DFT results

PtS₂Se₂Ti (C2/m, no. 12)
functional: rVV10
average volume per atom: 21 Å^3/atom

C₅Hf₃W₃ (Cm, no. 8), +1.5% biaxial strain in the (001) plane
functional: r²SCAN
average volume per atom: 12 Å^3/atom

CoF₄Ni (Cmmm, no. 65), +2.4% biaxial strain in the (001) plane
functional: PBE
average volume per atom: 12 Å^3/atom

ZrTiO₄ (zirconium titanate) (P4̄m2, no. 115)
functional: PET-OMAD-S (machine-learned potential)
average volume per atom: 10 Å^3/atom

As₂CaHf (R3̄m, no. 166), -1% biaxial strain in the (0001) plane
functional: rev-vdW-DF2
average volume per atom: 23 Å^3/atom

Ga₄InN₆Y (P3m1, no. 156)
functional: PET-OMat-S (machine-learned potential)
average volume per atom: 14 Å^3/atom

Al₃La₂O₉Y (Cmmm, no. 65)
functional: PBEsol
average volume per atom: 10 Å^3/atom

ZrF₄ (zirconium(IV) fluoride) (P2/c, no. 13)
functional: r2SCAN+D3(BJ)
average volume per atom: 12 Å^3/atom
expt.: ZrF4 (P42/m): volume = 12.04 Å³/atom (293 K, diffraction)